formula & symmetry & case & method & remark & result & expt. \\
\hline
zincblende BeSe & - & - & OFR2 & - & lattice parameter a 5.154 angstrom & a = 5.14 Å (cF8) \\
chalcopyrite AgGaS2 & #122 & - & HSE06+D3 & the highest polar mode's & TO phonon frequency at Γ 383 1/cm & - \\
Mg1 O5 Te2 & #60 & on the r2SCAN+rVV10 structure & r2SCAN & of the electrons alone, at long wavelengths & refraction index 2.06; linear birefringence 0.146 & - \\
tetragonal CsPb2Br5 & - & - & B3LYP & - & heat of formation -1.32 eV atom⁻¹ & - \\
Cu1 Rb1 Se3 Zr1 & #63 & - & PBE0 & - & calculated smallest direct gap 1.68 eV & band gap = 0.95 eV (diffuse reflectance) \\
InVO4 & Cmcm & - & PET-MAD, Reuss's bound at 300 K, on a structure that the potential relaxed and DFT didn't & - & incompressibility 80 GPa & bulk modulus = 69 GPa (CrVO4-type) \\
scheelite-type BaMoO4 & I41/a & - & r2SCAN & - & clamped-ion dielectric permittivity ε(∞) 3.38 & - \\
Ba2 Ga1 Te5 Y1 & #36 & on the r2SCAN+rVV10 structure & B3LYP & - & calculated smallest direct gap 1.42 eV & band gap = 1.08 eV (powder, diffuse reflectance) \\
high-temperature GeS2 & - & on the r2SCAN+rVV10 structure & HSE06 & it relaxed far from the starting structure & calculated band-gap energy 3.47 eV & GeS2 (amorphous): optical gap = 3.07 eV (298 K, Tauc gap) \\
monoclinic WO2 & P21/c & - & r2SCAN+D4 & - & W spin magnetic moment ms 0.00 Bohr magnetons & - \\
CdI2-type CoBr2 & - & on the r2SCAN+U+rVV10 structure & G₀W₀@r2SCAN+U with spin-orbit coupling & - & calculated band-gap energy 4.28 eV & CoBr2 (P-3m1): band gap = 3.0 eV (film, 1 layer, scanning tunnelling spectroscopy) \\
CsCl-type TmZn & - & - & r2SCAN & - & elastic stiffness constant C33 108 GPa; elastic stiffness constant C44 56.6 GPa; elastic stiffness constant C66 56.6 GPa & C44 = 52.2 GPa (300 K) \\